Simulation summary

1. Mg2GeO4 (Imma), no spin: r2SCAN density 4.29 g/cm³, cohesive energy 5.23 eV/atom; vs measured: Mg2GeO4 (olivine, Pnma): density = 4.029 g/cm³ (single crystal, 298 K)
2. Ti8Si (Cm): r2SCAN formation energy -0.20 eV per atom
3. Ga2GeMgO6 (Imma, no. 74): r2SCAN volume 10.3 Å³ per atom
4. Nb2S5 (C2/m, no. 12): r²SCAN+rVV10 volume 20.2 Å³ per atom
5. Cr6PdGa4 (I4/mmm): r2SCAN volume 13.7 Å³ per atom
6. GaNi2Ta3 (C2/m, no. 12): r2SCAN formation energy -0.32 eV per atom
7. ScNiIr5SnB (Imm2): r2SCAN largest atomic moment 0.68 μB, magnetisation 0.10 T, size of the spin polarisation at Fermi level 1 %, lead of parallel spins over the best other order 44.5 meV per magnetic atom
8. BaO2Zn (P3121, no. 152): the RPA on the volume (on r²SCAN's orbitals) volume by the RPA 16.85 Å³ per atom; vs measured: volume = 16.84 Å³/atom (diffraction)